Within LDA, Cl substituting for Se in a sheet of MoSSe (25% Cl) (remark: doubtful) is found to have an electron work function of 4.20 eV.

The (001) surface of MoAl12 [Im-3] (3.8 Å film) was studied in PBE, where its electron work function equals 4.17 eV.

Within LDA, a sheet of Fe2AsI [P4mm] (1 layer) (remark: doubtful) is found to have an electron work function of 5.33 eV.

Within PBE, a (0001)-cut slab of ScCd3 (t ≈ 7 Å, outermost Cd atoms replaced with Zn) is found to have an electron work function of 3.88 eV.

Within PBE, a (010) slab of KEuAu2Al2 [Cm, #8] (film thickness 7.3 Å) is found to have an electron work function of 2.85 eV.

Within PBE, a (110) slab of niobium phosphide (NbP) [I41md, #109] (film thickness 5.9 Å) is found to have an electron work function of 3.66 eV.

Within r2SCAN, a (001) slab of Ta4InTe4Se4 [F-43m, #216] (film thickness 16.8 Å) is found to have an electron work function of 4.83 eV.

A (0001) slab of 2H-silver (film thickness 7.1 Å) was studied in WC (remark: doubtful: the k-mesh, or the interpolation on it, may be too coarse), where its electron work function equals 4.58 eV. In the lab, Ag (fcc, Fm-3m) shows a work function of 4.403 eV (UPS low-energy cutoff).

Within PBEsol, the (100) surface of Fe2AlB2 [Cmmm] (8.7 Å film) is found to have an electron work function of 4.94 eV.

Within PBEsol, a (100) slab of TaNbSe8 [P422, #89] (film thickness 5.9 Å) is found to have an electron work function of 4.47 eV.

Within PBE+D3(BJ), a nanosheet of VPt2Se6 [C2/m, #12] (1L) (remark: doubtful: the cell's symmetry or starting geometry may have kept it from a lower structure) is found to have an electron work function of 5.17 eV.

A (110) slab of FeNiB [Fmmm, #69] (film thickness 7.1 Å) was studied in PBEsol, where its electron work function equals 4.64 eV.

Within PBE, a (110) slab of WCrN2 [I4mm, #107] (film thickness 7.8 Å) (remark: doubtful) is found to have an electron work function of 4.04 eV.

Within HSE06, a nanosheet of carbon (C) [R-3m, #166] (5 ML) (remark: doubtful) is found to have an electron work function of 4.36 eV. When C (graphene, P63/mmc) is measured, the work function is 4.34 eV (monolayer, film).

Within PBE, a (001) slab of cubic BaPtAs (film thickness 10.2 Å) is found to have an electron work function of 3.15 eV.

Within rev-vdW-DF2, a nanosheet of PbSiCSn [Pmm2, #25] (1L) (remark: doubtful) is found to have an electron work function of 4.54 eV.

The (110) surface of NbCoPb [F-43m] (10.6 Å film) was studied in PBEsol, where its electron work function equals 4.34 eV.

A (110) slab of HfZrN2 [P4/mmm, #123] (film thickness 6.8 Å) was studied in PBE, where its electron work function equals 2.30 eV.

A nanosheet of LaYGeI2 [R3m, #160] (2 ML) was studied in PBEsol (remark: doubtful), where its electron work function equals 4.87 eV.

A nanosheet of NiSBr [Pmmn, #59] (1L) was studied in optB88-vdW, where its electron work function equals 5.50 eV.

A (110) slab of ZrPtGe [F-43m, #216] (film thickness 6.5 Å) was studied in WC, where its electron work function equals 3.74 eV.

Within PBEsol, a (11-20) slab of nickel monoaluminide (NiAl) [R-3m, #166] (film thickness 9.5 Å) is found to have an electron work function of 4.38 eV. As measured, NiAl (CsCl structure (B2), Pm-3m) has a work function of 4.81 eV ((110) face, photoemission low-energy cutoff).

A nanosheet of NbMoSe4 [Pmmn, #59] (2 ML) was studied in LDA, where its electron work function equals 5.91 eV.

The (11-20) surface of hexagonal Ag2O [P-3m1] (7.7 Å film) was studied in r2SCAN, where its electron work function equals 5.14 eV.